Computed values

[r2SCAN meta-GGA] Ga3Ge in P63/mmc: reflectance at 450 nm = 93 %, reflectance at 550 nm = 94 %, reflectance at 633 nm = 93 %, reflectance at 650 nm = 93 %
[r2SCAN+rVV10] Sb2O3 in C2/m: cell volume per atom = 17.9 Å^3/atom [observed: Sb2O3 (Fd-3m): volume = 17.34 Å³/atom (diffraction)]
[r2SCAN meta-GGA] intermetallic Ca7Ni4Sn13 in P4/m, No. 83: calcium 3d density of states at the Fermi energy per eV per calcium atom = 0.30, nickel 3d density of states at the Fermi energy per eV per nickel atom = 0.48, tin 5s density of states at the Fermi energy per eV per tin atom = 0.053, tin 5p density of states at the Fermi energy per eV per tin atom = 0.38
[r2SCAN meta-GGA] Cr4AlC2P in P-6m2, No. 187: per-atom electron population of the occupied Cr(3d) states = 5.1, Cr 3d-band center vs. EF (occupied states) = -2.72 eV, per-atom electron population of the occupied Al(3p) states = 2.2, Al 3p-band center vs. EF (occupied states) = -3.63 eV, per-atom electron population of the occupied C(2p) states = 3.3, C 2p-band center vs. EF (occupied states) = -4.69 eV